Computed values

The (1 0 2) surface of Ti3Sc3N5 (P21/c) was studied in DFT (r2SCAN), where its surface energy equals 1.51 J/m2.
Within DFT (r2SCAN), Ca4Al6S13 (I-43m) is found to have a shear modulus of 12 GPa and a Young's modulus of 33 GPa.
Within DFT (r2SCAN), a neutral missing Zn atom (V_Zn) in BeZnS2 (I-42d) is found to have a change of the net moment by a vacancy of 1.97 μB.
BiCs3O3 (P213) was studied in the study of doping limits (r2SCAN, against HSE06's band edges), where its n-type doping limit below the conduction-band bottom equals 0.61 eV.
Ti7Sc8N14 (C2/m) was studied in DFT (r2SCAN), where its volume equals 10.8 Å³/atom.
Within DFT (r2SCAN), interstitial H in Co8N (Fm-3m) is found to have a binding energy of one added H atom of -0.35 eV, a volume that one added H atom takes up of 2.7 Å³, a change of the cell's net moment with one H atom added of -0.61 μB and a net moment lost on adding one H atom of 0.61 μB.
MoTa2BAs (Cmcm) was studied in r2SCAN+rVV10, where its formation energy equals -0.56 eV/atom.
Within DFT (r2SCAN), HgZr(BO3)2 (R-3) is found to have a volume of 11.3 Å³/atom.
CrAgSe2 (R3m) was studied in r2SCAN+rVV10, where its calculated band gap equals 0.82 eV. Measurements on CrAgSe2 (R3m) find a band gap of 0.5 eV (ordered layered phase, single crystal, optical conductivity from reflectivity).
The (0001) surface of Sb2SeS2 (R-3m) was studied in r2SCAN+rVV10, where its ionization energy equals 5.91 eV.
The (10-11) surface of Ag14Cu3Ba2 (R-3m) was studied in DFT (r2SCAN), where its surface energy equals 0.80 J/m2.
Within DFT (r2SCAN), Bi2MoWTi4 (P4/mmm) is found to have a volume of 18.1 Å³/atom.
VIrO4 (Cmcm) was studied in hybrid DFT (HSE06), where its net magnetic moment equals 0.00 μB/atom.
W2SrBaO8 (I-4) was studied in DFT (r2SCAN), where its formation energy equals -2.87 eV/atom.
SnGaRuLi (F-43m) was studied in RPBE, where its adsorption energy of H by RPBE equals -0.22 eV.
Within DFT (PBEsol), Zr5CeC4N2 (P21/m) is found to have a calculated band gap of 0.00 eV.
Within r2SCAN+rVV10, the (10-12) surface of SrLiAs (P-6m2) (remark: may be polar) is found to have a surface energy of 0.81 J/m2.
Within hybrid DFT (HSE06), UCe2CaO8 (I4/mmm) is found to have a calculated band gap of 3.25 eV.
NaOH·H2O (P21/c) was studied in r2SCAN+rVV10, where its formation energy equals -1.29 eV/atom. As measured, NaOH(H2O) (Pbca) has a formation enthalpy of -732.7 kJ/mol, or -1.266 eV/atom (298 K).
The (4 0 1) surface of Zr4Mg3N7 (C2/m) was studied in DFT (r2SCAN), where its work function equals 2.44 eV.
Within r2SCAN+U, Mg9CuO10 (C2/m) is found to have a density of 3.94 g/cm³ and an energy above competing phases of 21 meV/atom.
orthorhombic CrYO3 was studied in r2SCAN+U, where its calculated band gap equals 2.99 eV.
BiZnReO6 (P21212) was studied in hybrid DFT (HSE06), where its calculated least direct gap equals 3.23 eV.
Within DFT (r2SCAN), Cu2Pt4NiCo2 (P-3m1) is found to have a formation energy of -0.05 eV/atom.
Within the study of doping limits (r2SCAN, against HSE06's band edges), Sn2ZnHgP4 (I-42m) is found to have a p-type doping limit above the valence-band top of 0.34 eV and a n-type doping limit below the conduction-band bottom of -0.43 eV.
The (12-32) surface of InLuSr3O6 (R-3c) was studied in DFT (r2SCAN), where its surface energy equals 1.18 J/m2.
The (21-30) surface of CaCu5-type Ni5La was studied in DFT (r2SCAN), where its surface energy equals 1.91 J/m2.
In3Mg20Nd6 (R-3m) was studied in DFT (r2SCAN) (remark: 4f moments left out), where its net magnetic moment equals 0.00 μB/atom.
Th8GdPb6NaCl48 (P-3) was studied in r2SCAN+rVV10, where its calculated band gap equals 3.01 eV.
The (1 0 1) surface of CoFe2Re2WP3 (Pnma) was studied in DFT (r2SCAN), where its surface energy equals 2.22 J/m2.
InPt2Th (P63/mmc) was studied in DFT (r2SCAN), where its density equals 14.21 g/cm³, its energy above competing phases equals 1 meV/atom, its cohesive energy equals 6.01 eV/atom and its states at Fermi level equals 0.69 per eV per atom.
BAs3N (P312) was studied in DFT (r2SCAN), where its volume equals 22.8 Å³/atom.